- gallium aluminum nitride Ga2AlN3 (space group P3m1, #156), +3% (0001) biaxial strain: MACE-MPA-0+D3(BJ) (machine-learned potential) energy relative to the unstrained cell 24.62 meV/atom, mean in-plane stress, positive in tension 11.42 GPa
- Fe5Co4Pd (space group P4/mmm), -0.5% biaxial strain in the (001) plane: PBEsol strain normal to the (001) plane 0.669 %
- Sc2InGaO6 (space group R3): LDA volume 11.1 Å³/atom
- TiSnSi2O8 (space group P3, #143), P = 1.5 GPa: rigid-ion Morse (force field) volume 19.1 Å³/atom
- Ge2SSe (space group Pmc2_1, #26), +1.5% (001) biaxial strain: LDA calculated band gap 0.83 eV [experiment: unstrained Ge2SSe (alloy, Pnma): band gap = 1.28 eV (optical absorption)]
- galena (PbS) (space group Fm-3m, #225): r2SCAN+SOC volume 26.5 Å³/atom [experiment: volume = 26.06 Å³/atom (250 K, diffraction)]
- kalsilite (KAlSiO4) (space group P6_3, #173), +2% (0001) biaxial strain: PBEsol mean electronic relative permittivity 2.447, long-wavelength refractive index (mean over directions) 1.564, birefringence (extraordinary less ordinary index) -0.011 [experiment: unstrained KAlSiO4 (kalsilite, P63): refractive index = 1.54 (at 589 nm, single listed value), size of the birefringence = 0.005 (at 589 nm)]
- WMoCSi (space group P3m1, #156): PBE density of states within about 0.2 eV of the Fermi level 0.349 states/eV per atom, mean Fermi velocity 4.286 10⁵ m/s, shear modulus (Hill average) 159.4 GPa, Young's modulus (Hill average) 399.7 GPa, elastic constant C11 419.1 GPa, elastic constant C12 172.3 GPa
- gamma-Si3N4 (space group Fd-3m), +1.6% biaxial strain in the (110) plane, other dimensions held: r²SCAN electron effective mass 0.38 m_e [experiment: Si3N4 (amorphous): electron mass = 0.5 m_e (film, approximate value)]
- hafnium zirconium oxide HfZr3O8 (space group Pmm2, #25), -1.6% (100) biaxial strain: PET-MAD-S 1.6+D3(BJ) (machine-learned potential) lowest optical phonon at the zone centre (negative if imaginary) 64.49 cm⁻¹
- Cd6S4SeTe (space group P3m1, #156): PBEsol density 5.203 g/cm³, mean distance to the nearest neighbour 2.558 Å, lattice constant a 4.227 Å, lattice constant c 20.82 Å, mean distance from the Cd site to its 4 nearest neighbours 2.597 Å
- barium calcium zirconium oxide BaCaZr2O6 (space group I-42m, #121): r²SCAN electron effective mass 1.00 m_e
- intermetallic AuTa (space group P4/mmm, #123): PBEsol (remark: without LO-TO splitting) highest zone-center phonon 151 cm-1
- niobium molybdenum sulfide NbMoS4, sheet, strained +1% along both in-plane axes: PBE work function 6.03 eV
- Ba2AsSbS6 (space group Fm-3m), on the lattice of Ba2ScSbS6: LDA calculated band gap 0.00 eV
- TiPtS2Te2, sheet, at the lattice parameters of ZrPtS2Te2: PBE (remark: doubtful: the gap is so narrow that the bands may be crossed or inverted) calculated band gap 0.09 eV
- intermetallic Pd3AgSn (space group R3m, #160): PBE bulk modulus 101 GPa
- magnesiochromite (MgCr2O4): MACE-MPA-0 (machine-learned potential) (remark: not the ground state) bulk modulus 161 GPa [experiment: bulk modulus = 189 GPa (spinel)]
- rutile TiO2, uniaxial [001] strain of +1%: HSEsol calculated smallest direct gap 3.261 eV [experiment: unstrained TiO2 (rutile, P42/mnm): smallest direct gap = 3.2 eV]
- intermetallic AgCuSnBi (space group Pmm2, #25): PBE density of states within about 0.2 eV of the Fermi level 0.423 states/eV per atom
- La2Sb (space group I4/mmm): PW91 density of states within about 0.2 eV of the Fermi level 1.374 states/eV per atom
- lithium tin carbide Li3SnC2 (space group Imm2, #44): PET-MAD-S 1.6 (machine-learned potential) formation energy 0.43 eV/atom
- PbSi3C4 (space group Cm, #8): PBE calculated smallest direct gap 1.628 eV
- Zr2GeSiO8 (space group I-4), +1.6% uniaxial strain along [100]: rigid-ion Morse (force field) energy relative to the unstrained cell 3.047 meV/atom, uniaxial stress, positive in tension 5.980 GPa